Simulation summary

compound  symmetry  system  functional  remark  result  observed
orthorhombic ordered Hf0.5Zr0.25Ti0.25O2  Cmmm, No. 65  -  r²SCAN  -  formation energy per atom -3.70 eV/atom  -
orthorhombic Ti3Os  Immm, No. 71  -  PET-OMat-S (machine-learned potential)  without LO-TO splitting  ω_max(Γ) 272 cm^-1  -
orthorhombic Zr2TiN3  Immm, No. 71  -  MACE-MPA-0 (machine-learned potential)  without LO-TO splitting  ω_max(Γ) 504 cm^-1  -
rhombohedral Ba2PdGe  R3m, No. 160  -  PET-OMat-S (machine-learned potential)  -  formation energy per atom -0.57 eV/atom  -
NiCo2Si2  P3m1  -  HSE06  -  formation energy per atom -0.10 eV/atom  -
monoclinic Sc6Sb2PS3  C2/m, No. 12  -  PBEsol  -  formation energy per atom -1.56 eV/atom  -
rhombohedral ordered Sn0.5Ge0.25Si0.25  R3m, No. 160  -  LDA  -  isotropic shear modulus μ (Hill approximation) 34.23 GPa; Hill Young's modulus E_H 86.24 GPa; elastic constant C11 110.5 GPa; elastic constant C12 37.72 GPa; elastic constant C13 31.61 GPa; elastic constant C33 115.8 GPa  -
orthorhombic Cs3AuI2  Immm, No. 71  -  PBEsol  -  volume per atom 52.3 A^3/atom  -
tetragonal Y4AgIn  P4/mmm, No. 123  -  HSE06  -  density of states within about 0.2 eV of the Fermi energy 1.036 states/eV per atom  -
BeS  P42/mnm  -  r²SCAN+rVV10  -  formation energy per atom -1.23 eV/atom  BeS (F-43m): formation enthalpy = -55.8 kcal/mol (298 K)
trigonal Ni2Ga2Sn  P-3m1, No. 164  (0001)-plane biaxial strain: -1.5%  r²SCAN+SOC  -  volume per atom 14.9 A^3/atom  -
tetragonal Ru2PdSi2  P4/mbm, No. 127  -  r²SCAN  -  density of states within about 0.2 eV of the Fermi energy 0.541 states/eV per atom  -
tetragonal Au3ZnGa2  P4/mmm, No. 123  -  HSE12s  -  volume per atom 17.0 A^3/atom  -
orthorhombic ordered In0.75Ga0.25P0.5Sb0.5  Pmm2, No. 25  -  optPBE-vdW  -  minimum optical phonon frequency ω_min at the Γ point (imaginary modes negative) 26.80 cm^-1  -
cubic TiS2  Fd-3m, No. 227  -  r²SCAN  -  bulk modulus 54 GPa  TiS2 (P-3m1): bulk modulus = 45.9 GPa (by x-ray diffraction under pressure)
In3GaAl2N6  P3m1  -  HSE06  -  calculated bandgap energy 1.61 eV  -
hexagonal Ge3P4  P6_3/m, No. 176  -  PBEsol  -  volume per atom 23.0 A^3/atom  -
cubic ordered Ti0.25Zr0.75  Pm-3m, No. 221  -  MACE-MPA-0 (machine-learned potential)  -  volume per atom 21.7 A^3/atom  -
BeAg2TiS4  I-42m  -  PBEsol+DMFT  -  maximum long-time d-shell magnetic moment in the paramagnetic phase 0.039 μB; largest unscreened (instantaneous) d-shell local moment 1.468 μB  -
tetragonal CsRb2ReO4  I-4, No. 82  (001)-plane biaxial strain: +1.6%  r²SCAN  -  lattice parameter a 6.645 Å; c-axis lattice parameter 8.053 Å; calculated density 5.175 g/cm^3; average nearest-neighbour interatomic distance 2.235 Å; shortest Re nearest-neighbour distance 1.822 Å; maximum first-shell bond length around rhenium 1.822 Å  -
tetragonal Zr3Cu2  I4/mmm, No. 139  -  r²SCAN+SOC  -  volume per atom 18.5 A^3/atom  -
cubic Ba2PSbO6  Fm-3m, No. 225  -  r²SCAN  -  average electron effective mass 0.39 m₀  -
orthorhombic Li2SiSSe2  Imm2, No. 44  at the lattice parameters of Li2GeSSe2  PBEsol  without LO-TO splitting  ω_max(Γ) 478 cm^-1  -
hexagonal LiIBr2  P6_3/mmc, No. 194  -  r²SCAN  doubtful  mean electronic dielectric constant ε_∞ 4.439; long-wavelength refractive index n_∞ averaged over polarisation directions 2.107  -
tetragonal K2AlH5  P4/mmm, No. 123  -  r²SCAN+D3(BJ)  -  volume per atom 15.0 A^3/atom  -
monoclinic SrCu2Sn2  C2/m, No. 12  -  BLYP  -  volume per atom 24.6 A^3/atom  -
rhombohedral BAl4PSb4  R3m, No. 160  -  PBEsol  -  formation energy per atom 0.02 eV/atom  -
orthorhombic BaZn2SiGe  Imm2, No. 44  -  MS2  -  density of states within about 0.2 eV of the Fermi energy 0.248 states/eV per atom  -
cubic PtSe2  Fd-3m, No. 227  -  r²SCAN  -  bulk modulus 49 GPa  -
half-Heusler TiPtSn  F-43m  -  PET-OMat-S+D3(BJ) (machine-learned potential)  -  formation energy per atom -0.83 eV/atom  -
SrCa3Te3S  Amm2  -  r²SCAN+D3(BJ)-ATM  -  hole effective mass m_h* harmonically averaged over directions 0.419 m₀; largest normal-mode wavenumber at the simulation cell's Brillouin-zone center 240.6 cm^-1; energy relative to the composition-weighted average of SrCa3S4 and SrCa3Te4 in their Cmmm forms 43.53 meV per atom  -
Rb4I3BrF4  Amm2  +1.5% uniaxial strain along [001], other dimensions held  PBEsol  -  static k value 10.1  -